Task: estimate the DFT (PBEsol) result for the (001) surface of CaIn2Ir4Sn4 (I-42m) (4.8 Å film).
Answer: work function Φ 4.6 eV

Q: What does DFT (PBEsol) give for a neutral Al vacancy (V_Al) (next to 3 Ag and 9 Al) in Ag₃Al₅ (No. 10) (Ag-rich environment, 32 atoms per supercell)?
A: The E_form is 0.8 eV.

Task: estimate the DFT (r2SCAN) result for rhombohedral copper scandium oxide.
Answer: volume per atom 13 Å3/atom
As measured, it has a volume of 12.75 Å³/atom (diffraction).

Q: What does AM05 give for La3PdCu3 (Imm2)?
A: The DOS near E_F (about ±0.4 eV) is 0.851 states/eV per atom.

Q: What does DFT (r2SCAN) give for a neutral Ir-on-Ca antisite defect (Ir_Ca) in Sr₂Ca₆IrPd (No. 225) (40-atom supercell)?
A: The average outward displacement of the defect's nearest neighbors is -0.522 Å and the maximum atomic displacement in the host lattice is 1.506 Å.

Q: What does DFT (r2SCAN) give for Rb2ZrCl6 (I4/m)?
A: The bulk modulus K is 13 GPa.

Task: estimate the DFT (r2SCAN) result for the (010) surface of Sn₃GeSe₄ (No. 13) (16.6 Å thick).
Answer: conduction band minimum below the vacuum level 4.0 eV

Q: What does HSE12+SOC give for the (112̄0) surface of Sc₄InGeC₂ (No. 187) (6.6 Å thick) (remark: doubtful: it includes the strain energy of another functional's geometry)?
A: The surface energy is 1.5 J/m^2.

Task: estimate the r²SCAN+D4 result for substitutional Rb on the Sr site (Rb_Sr) (6-fold site) in strontium oxyorthosilicate (Sr₃SiO₅) (No. 130) (on 1 of 12 sublattice sites) (remark: doubtful: the moment doesn't fit the electron count, so bands are partly filled on this k-mesh).
Answer: net spin magnetic moment per cell 0.586 Bohr magnetons and largest on-site spin moment 0.370 Bohr magnetons

Task: estimate the r²SCAN+rVV10 result for substitutional Bi on the S site (Bi_S) in stannite-type copper zinc tin sulfide (on 1 of 16 sublattice sites).
Answer: theoretical highest occupied to lowest unoccupied eigenvalue gap 0.000 eV

Task: estimate the WC result for the (110) surface of Au₅Zn₄Al (No. 123) (4.5 Å thick).
Answer: theoretical E_gap 0.0 eV

Task: estimate the PET-OMat-S (machine-learned potential) result for TaNb₄Se₂S₂ (No. 12).
Answer: volume per atom 18 Å3/atom

Q: What does DFT (PBEsol) give for the (11-20) surface of Nb10Ge7 (P-31m) (7.8 Å film)?
A: The work function Φ is 4.1 eV.

Q: What does MACE-MPA-0 (machine-learned potential) give for Hf₅Mn₄Ga (No. 123) (remark: without LO-TO splitting)?
A: The highest phonon wavenumber at q = 0 (without LO–TO splitting) is 196 1/cm.

Q: What does HSEsol give for the (101) surface of Y5PdIn4 (P4/mmm) (6.9 Å film)?
A: The work function Φ is 3.7 eV.

Q: What does optB86b-vdW give for SrPtPoO₆ (No. 149) (remark: doubtful)?
A: The m_h* (harmonic average over directions) is 1.847 m_e.